First-principles data

formula  space group  expt.  theory  cell volume per atom [A^3/atom]
BaGeSi3O9  P-6c2  -  r2SCAN meta-GGA  13
Hf5Sn3H8  P4/mmm  -  r2SCAN meta-GGA  13
Na3MoO4Cl  P4/nmm  volume 16.66 Å³/atom (296 K, diffraction)  r2SCAN meta-GGA  16
Ag2HgOBr2  Cmc21  -  r2SCAN+rVV10  24
ThZrO4  R-3m  -  r2SCAN meta-GGA  13
SrCu2SiSe4  Ama2  -  r2SCAN+rVV10  23
CaSiN2  Pbca  volume 12.11 Å³/atom (150 K, diffraction)  r2SCAN+rVV10  12
Tl2Cu2GeS4  Ibam  -  HSE06+D3  21
SrLaAl4  Imm2  -  r2SCAN meta-GGA  25
Ta4SiSb2  I4/mcm  -  r2SCAN meta-GGA  19
Ca3N2  P-3m1  -  r2SCAN meta-GGA  17
NaGaCl2  Cmcm  -  r2SCAN+rVV10  23
AlPa2GeTe2  P-4m2  -  r2SCAN meta-GGA  26
Th3ZrS4  Cmmm  -  r2SCAN meta-GGA  22
Tb2Ni2Al  Immm  -  r2SCAN meta-GGA  19
Nb4Ni7Al4  P-43m  -  r2SCAN meta-GGA  14
KCl3  Pbca  -  r2SCAN+rVV10  28
langbeinite-type Cs2Mg2Mo3O12  -  -  r2SCAN meta-GGA  17
Ba2P7Cl  P21/m  volume 25.27 Å³/atom (diffraction)  r2SCAN+rVV10  25
TmNi2Ge2  I4/mmm  -  DFT (PBEsol)  15
Ba4La2NiO8  I4/mmm  -  r2SCAN meta-GGA  18
ThOI2  R3m  -  optB86b-vdW  29
LaPt  Fm-3m  -  DFT (PBE)  27
Th2Ni4Cu4P  Amm2  -  r2SCAN meta-GGA  15